Simulation summary

When grattarolaite (Fe3PO7) (space group R3m) is calculated with GGA-PBEsol (remark: not the ground state), the theoretical largest gap near EF is 0.268 eV.
We ran HISS on Cs2LiSb (010) (space group Cmcm) (21.8 Å film) and found that its theoretical direct band gap is 0.699 eV.
We ran LAK on the (010) surface of Al2Te3 (space group Cc) (19.0 Å film) and found that its ionization potential is 5.22 eV.
We ran GGA-PBEsol on PdNiAu6 (space group I4/mmm) and found that its stiffness matrix element C33 is 198.0 GPa, its stiffness matrix element C44 is 54.86 GPa, its Hill-averaged Poisson ratio is 0.424, its polycrystalline longitudinal sound velocity is 3.547 km/s, its transverse acoustic velocity vT in polycrystalline form is 1.285 km/s and its Debye temperature derived from elastic moduli is 172.9 K.
When a (001)-oriented film of CoNi2 (about 12 Å thick ({111} on the underlying cubic axes)) is calculated with HSE (remark: doubtful), the E_vac − EF is 4.21 eV.
We ran PET-OMat-S (machine-learned potential) on the (110) surface of NbRh2Al3 (space group P4/mmm) (6.2 Å film) and found that its surface formation energy is 1.75 J m-2.
When SrMgCu2Zn2 (11-20) (space group P-3m1) (8.6 Å film) is calculated with r2SCAN+D4 (remark: doubtful: it includes the strain energy of another functional's geometry), the surface formation energy is 1.09 J m-2.
When a P-on-B substitution (PB) in Pt3B (space group P6322) (1 in 6) is calculated with r²SCAN, the DOS within ~0.4 eV of EF is 0.432 states/eV per atom.
When tetragonal scheelite BiVO4 (space group I41/a) is calculated with HISS+SOC, the theoretical largest gap near EF is 3.709 eV and the theoretical highest occupied to lowest unoccupied eigenvalue gap is 3.709 eV.
When a Lu-on-Sn substitution (LuSn) in Ti3Sn (space group Pm-3m) (1 in 8) is calculated with PBEsol+SOC, the substitution energy E_sub is 2.18 eV.
When Sr2CoPdN (space group P4/mmm) is calculated with GGA-PBEsol, the DOS within ~0.4 eV of EF is 0.471 states/eV per atom.
When MnNi2Zn (100) (space group I4/mmm) (3.7 Å film) is calculated with GGA-PBEsol, the magnetic moment is 1.17 μB/atom.
We ran r2SCAN+rVV10 on Co6Ge2Si (space group P-62m) and found that its V/N is 11.2 Å³/atom.
When HfNbAu (100) (space group P4/nmm) (5.1 Å film) is calculated with MS0 (remark: doubtful: it includes the strain energy of another functional's geometry), the surface formation energy is 2.18 J m-2.
When NpAl3 (space group Pm-3m) is calculated with DFT-LDA, the largest atomic spin magnetic moment is 3.402 μB. Experiment gives it an ordered moment of 1.3 μB (polycrystal, for Np, neutron diffraction and 237Np Mössbauer spectroscopy).
When TaNb2MoSe8 (space group Pmm2) is calculated with vdW-DF2, the DOS within ~0.4 eV of EF is 0.639 states/eV per atom.